Formula; Space group; System; Method; Remark; Result; observed
TaFeSr2O6; P4/mmm; +3% biaxial strain in the (001) plane, other dimensions held; LAK; -; largest atomic spin magnetic moment 4.196 Bohr magnetons; -
CoLuF5; C2/c; -; SOGGA; -; largest atomic spin magnetic moment 2.688 Bohr magnetons; -
VNa2S2F; C2/m; +1.12% shear strain between [010] and [100]; HISS; doubtful: the result may have an error that comes from the set-up or the analysis; largest atomic spin magnetic moment 1.852 Bohr magnetons; -
NiRb2F5; P4/mmm; spins alternating (100) planes; DFT-HSE06; -; largest atomic spin magnetic moment 0.931 Bohr magnetons; -
Cd2Mn2SSe3; P1; -1.2% uniaxial strain along [001]; DFT-r2SCAN; -; "largest atomic spin magnetic moment 4.387 Bohr magnetons; total energy per atom referenced to zero strain 0.509 meV per atom; uniaxial stress (tension positive) -0.518 GPa"; -
BiAgCuF8; Cm; -2.25% uniaxial strain along [100]; DFT-r2SCAN; -; largest atomic spin magnetic moment 0.772 Bohr magnetons; -
FeLaO3; R-3c; spins 90° spiral; PBEsol+U; -; largest atomic spin magnetic moment 3.873 Bohr magnetons; FeLaO3 (orthorhombic perovskite, Pnma): ordered moment = 4.6 μB (for Fe)
EuOH; R-3m; -; DFT-PBEsol; -; largest atomic spin magnetic moment 6.075 Bohr magnetons; -